Calculated properties

Task: estimate the PBE+D3(BJ) result for a nanosheet of hexagonal gallium(II) sulfide (3-layer).
Answer: average nearest-neighbor distance 2.356 Å, thickness between the outermost atoms 20.19 Å and average spacing between neighboring layers 7.760 Å

Task: estimate the PBEsol result for Bi_Se in cubic palladium diselenide (1/16 substitution).
Answer: DOS near EF (about ±0.4 eV) 0.548 states/eV per atom

Task: estimate the PBE result for cubic strontium titanate.
Answer: volume per atom 12 Å^3/atom
Experiment gives SrTiO3 (Pm-3m) a volume of 11.91 Å³/atom (diffraction).

Q: What does PBEsol give for tetragonal Ag2CuIn (I-4m2, #119)?
A: The DOS near EF (about ±0.2 eV) is 0.294 states/eV per atom and the mean Fermi speed is 12.18 10⁵ m/s.